DFT results

At the GGA-PBE level, HfTaGa4 in Pmmm shows a density of electronic states g(E) within roughly 0.2 eV on either side of the Fermi level of 0.420 states/eV per atom.
At the revTPSS level, InB5N6 in P-62m (remark: doubtful) shows a hole eff. mass (directional harmonic avg.) of 0.734 m0.
At the GGA-PBE level, ZrAlC2 in P4/mmm shows a density of electronic states g(E) within roughly 0.2 eV on either side of the Fermi level of 0.614 states/eV per atom, a mean magnitude of the group velocity on the Fermi surface of 4.439 10⁵ m/s, an arithmetic mean of the Voigt and Reuss shear moduli of 100.3 GPa, a Young's modulus E in the Hill approximation of 255.5 GPa, a single-crystal elastic constant C11 of 343.1 GPa and a single-crystal elastic constant C12 of 123.5 GPa.
At the rigid-ion Morse (force field) level, Li2MgZrO4 in I-4m2 (uniaxial strain ∥ [001]: -0.8%) shows a strain energy Es of 0.187 meV/atom and an axial stress under uniaxial loading (tensile positive) of -0.764 GPa.
According to PET-OMAD-S (machine-learned potential), Sn2SiC in Cm has a ΔHf of 0.6 eV atom⁻¹.
According to Tersoff (force field), SiGe in Imm2 (-0.5% (010) biaxial strain) has an atomic volume of 21 Å³/atom.
At the GGA-PBE level, bcc Na shows a single-crystal elastic constant C44 of 6.15 GPa and a ν (Hill average) of 0.344. When it is measured, the C44 is 4.2 GPa (cubic, single crystal, 298 K, adiabatic) and the Poisson's ratio is 0.34 (bcc, 298 K).
According to GW (G0W0@PBE), SnGeSSe in Pmc2_1 (+2% (001) biaxial strain) has a calculated direct gap Eg,dir of 1.208 eV.
At the r²SCAN level, SrPbHf2O6 in P4/mmm shows an atomic volume of 14 Å³/atom.
At the PET-MAD-S 1.6 (machine-learned potential) level, ScZrRu3Ni3 in P-4m2 (at 7.5 GPa) shows an atomic volume of 13 Å³/atom.
According to GGA-PBE, Mo2SSe3 in P-3m1 (remark: doubtful: it includes the strain energy of another functional's geometry) has a ΔHf of -0.7 eV atom⁻¹.
According to LAK, a sheet of MgAl2H8 (biaxial strain ε∥ = +1%) has a calculated energy band gap of 5.4 eV.
According to revPBE+D3, Zn4S3Se in P3m1 has a ΔHf of -0.9 eV atom⁻¹.
According to GFN1-xTB (tight binding), Ge2Si in P-3m1 has a lowest q = 0 optical phonon frequency ν_opt (minus sign if imaginary) of 54.56 cm^-1.
At the vdW-DF-cx level, Fe2Co6NiSi3 in I4/mmm (-2% uniaxial strain along [100]) shows a density of electronic states g(E) within roughly 0.4 eV on either side of the Fermi level of 0.924 states/eV per atom, a spin polarisation near the Fermi level of -46.15 % and a highest spin moment of any atom of 2.742 Bohr magnetons.
At the PBE+D4 level, In4P2AsSb in Pmm2 (+2.25% [010] uniaxial strain, lateral dimensions fixed) shows a calculated energy band gap of 0.0 eV.
According to r²SCAN, NiInSn2 in P-6m2 (remark: doubtful) has a density of electronic states g(E) within roughly 0.2 eV on either side of the Fermi level of 0.582 states/eV per atom.
At the r²SCAN level, AlSb in P63/mmc shows a density of electronic states g(E) within roughly 0.2 eV on either side of the Fermi level of 0.571 states/eV per atom.
At the DFT-LDA level, CaMg2AsBi in P3m1 shows a ΔHf of -0.8 eV atom⁻¹.
According to GGA-PBE, Pb2NCl in R-3m has an atomic volume of 23 Å³/atom.
At the GGA-PBE level, Ba2HgZnO4 in P4/mmm (+1% (001) biaxial strain) shows a lowest q = 0 optical phonon frequency ν_opt (minus sign if imaginary) of 46.00 cm^-1.
According to PBE+D3(BJ), SnMgO2 in P4mm (at 8 GPa) has a volume change of -18.50 %.
At the PBE+D3(BJ) level, chalcostibite CuSbS2 (+1.6% (001) biaxial strain) shows a hole eff. mass (directional harmonic avg.) of 2.342 m0.
At the SCAN level, Ge5Si in P-3m1 (-2% (0001) biaxial strain) shows an atomic volume of 21 Å³/atom.
According to DFT-LDA, Pb2ZnSeTe2 in P3m1 (at 3 GPa) has a single-crystal elastic constant C44 of 29.62 GPa, a ν (Hill average) of 0.393, a polycrystalline P-wave velocity of 3.189 km/s, a S-wave velocity of the polycrystalline material of 1.337 km/s and a Debye temperature ΘD from the average sound velocity of 152.1 K.
According to TPSS, WS3 in Pm-3m (+2.4% biaxial strain parallel to (111), zero out-of-plane strain) has a calculated energy band gap of 0.0 eV.
At the HSE level, a sheet of Al2SeS shows a calculated direct gap Eg,dir of 3.515 eV.
According to non-SCC DFTB (tight binding), low cristobalite (SiO2) (uniaxial strain ∥ [001]: -0.5%) has an atomic volume of 13 Å³/atom. When unstrained SiO2 (P41212) is measured, the volume is 14.36 Å³/atom (301 K, diffraction).
At the CHGNet 0.3.0+D3(BJ) (machine-learned potential) level, orthorhombic Ta3N5 (-1.2% (001) biaxial strain) shows an atomic volume of 13 Å³/atom. Experimentally, unstrained Ta3N5 (Cmcm) has a volume of 12.73 Å³/atom (diffraction).
At the GGA-PBEsol level, Pt4S3Se3Te2 in Pm (uniaxial strain ∥ [010]: -0.8%) shows a d_max from Pt to its first coordination shell of 2.675 angstrom and a strain averaged over the two transverse directions of 0.443 %.
According to GGA-PBEsol, double perovskite Ba2FeWO6 in Fm-3m has a length of lattice vector a of 8.076 angstrom, a mass density of 7.696 g/cm3, a nearest-neighbor distance averaged over all atoms of 2.143 angstrom, a minimum distance from O to its nearest neighbors of 1.946 angstrom and a d_max from O to its first coordination shell of 2.092 angstrom. In experiments on it, a = 8.135 Å (diffraction).
According to GW (G0W0@PBE), CaZn2N2 in P-3m1 has a calculated energy band gap of 1.0 eV. In the lab, it shows a band gap of 1.9 eV (crystalline CaZn2N2, powder, 300 K, optical absorption).